First-principles data

* LuCu₄Au [F4̄3m]: optB86b-vdW+SOC electronic DOS in a window of about ±0.2 eV centered on the Fermi energy 0.524 states/eV per atom
* Pd₉Al₂In [Immm]: PBEsol (remark: doubtful: the cell and its end members may not have kept one structure) Pd₃In–Pd₃Al mixing energy (I4/mmm endmembers as reference) 3.129 meV atom⁻¹
* PbHg₄Se₅ [Imm2]: PBEsol electron band mass 0.31 m_0
* InAlBP₃ [Cm]: PET-OMat-S (machine-learned potential) ω_max(Γ) of the simulation cell 681.8 1/cm
* Hg3Zn3Se2S2Te2 [Cm]: PET-OMat-S (machine-learned potential) bulk elastic modulus 46 GPa
* ordered PtS₁.₇₅Te₀.₂₅ [R3m]: PET-MAD-S 1.6 (machine-learned potential) polycrystalline shear modulus in the Voigt-Reuss-Hill approximation 22.84 GPa, E_Hill 59.53 GPa, stiffness matrix element C11 77.48 GPa, stiffness matrix element C12 33.79 GPa, stiffness matrix element C13 34.25 GPa, stiffness matrix element C33 95.59 GPa
* AlN [F-43m], +2.4% shear strain between [001] and [110]: LDA lowest q = 0 optical phonon frequency ν_opt (minus sign if imaginary) 656.0 1/cm
* ordered BeCdSe₀.₅Te₁.₅ [Fmm2]: GW (G0W0@HSE06) theoretical min. direct gap 2.541 eV
* KClF6 [R-3]: PBEsol average volume per atom 15 Å3/atom
* ordered Hf₁.₅Ti₀.₅Pd [P4mm]: PBEsol average volume per atom 18 Å3/atom
* YRhC2 [C2]: PBEsol+DMFT maximum PM-phase persistent d-shell moment 0.023 μB, max. d-shell μ_inst 1.248 μB, effective mass enhancement 1.044
* V₂Ni₂PtPd [Pmm2]: PBEsol average volume per atom 13 Å3/atom
* MoCo₂ [Immm], (001)-plane biaxial strain: +3%, cell clamped out of plane: BLYP electronic DOS in a window of about ±0.2 eV centered on the Fermi energy 1.439 states/eV per atom, mean carrier speed at the Fermi energy 2.592 10⁵ m/s, spin polarisation near the Fermi level -44.32 %, maximum local spin moment 0.787 μB
* SrGeF [R3̄m]: PET-MAD-S 1.6 (machine-learned potential) formation energy from the elements -2.4 eV/atom
* Tb2O2S [P-3m1]: r2SCAN formation energy from the elements -3.4 eV/atom; vs measured: formation enthalpy -1763 kJ/mol (powder, average of compiled experimental values)
* Nb₄Cu [C2/m]: LDA electronic DOS in a window of about ±0.2 eV centered on the Fermi energy 0.997 states/eV per atom
* 4H-SnS₂, +2.25% shear, axes [11̄00] and [112̄0]: rVV10 lowest q = 0 optical phonon frequency ν_opt (minus sign if imaginary) 27.95 1/cm
* Hf₃Si₄C₇ [R3m]: RS-DDH+SOC theoretical min. direct gap 1.471 eV
* LiNi [R3̄m], lattice fixed to that of MgNi: r2SCAN electronic DOS in a window of about ±0.2 eV centered on the Fermi energy 0.479 states/eV per atom, spin polarisation near the Fermi level -42.59 %, maximum local spin moment 0.657 μB, intraband plasma frequency ωp (isotropic average) 4.932 eV, in-plane Drude plasma frequency 5.637 eV, c-axis Drude plasma frequency 3.072 eV
* Zr₄C₃O [Cmmm]: PBEsol formation energy from the elements -1.5 eV/atom
* ordered In₀.₆Al₀.₄P₀.₄Sb₀.₆ [R3m], (0001)-plane biaxial strain: +3%, cell clamped out of plane: HSE06 theoretical min. direct gap 0.196 eV
* YTlPbI₆ [P312]: PBEsol stiffness matrix element C13 10.21 GPa, stiffness matrix element C33 14.48 GPa, stiffness matrix element C44 5.77 GPa, isotropic Poisson ratio (VRH) 0.360, vL (polycrystal) 1.939 km/s, vt (polycrystal) 0.907 km/s
* ordered Cd₀.₆Zn₀.₄S [R3m]: r²SCAN+D3(BJ)-ATM (remark: doubtful: it includes the strain energy of another functional's geometry) formation energy from the elements -0.9 eV/atom
* CaMgZn2Cd [I-4m2]: HSE03 lowest q = 0 optical phonon frequency ν_opt (minus sign if imaginary) 90.46 1/cm
* ZrPtGa₂ [Cmcm]: PBEsol formation energy from the elements -0.8 eV/atom
* VW₂NbC₄ [Cmmm]: PBEsol bulk elastic modulus 358 GPa
* A15 Nb₃Ga: SevenNet-0 (machine-learned potential) average volume per atom 18 Å3/atom; vs measured: volume 17.21 Å³/atom (diffraction)
* Si₃GeSn₂ [I4̄m2], +2% equibiaxial strain in (001): r2SCAN strain energy Es 7.283 meV atom⁻¹, ⟨σ∥⟩ (tension positive) 2.310 GPa
* ordered Mg₀.₅Zn₀.₅Te [Pmc2₁], (100)-plane biaxial strain: +2.4%, cell clamped out of plane: r2SCAN mean nearest-neighbor separation 2.728 angstrom, shortest Mg–X distance (X in the first shell) 2.817 angstrom, longest Mg–neighbour distance in the first coordination sphere 2.860 angstrom
* Cs₄RbAgO₂Te [P4/mmm]: HSE06 (remark: doubtful: it includes the strain energy of another functional's geometry) Cs₅AgO₂Te–Rb₅AgO₂Te mixing energy (P4/mmm endmembers as reference) 6.605 meV atom⁻¹
* zinc-blende InN, 7.5 GPa: HSE06 theoretical band gap 0.7 eV; vs measured: InN (zincblende, F-43m) at ambient pressure: band gap 0.61 eV (direct)
* BaB₂SiTe₆ [P1], lattice fixed to that of BaB₂SiSe₆: HSE06 lowest q = 0 optical phonon frequency ν_opt (minus sign if imaginary) 62.50 1/cm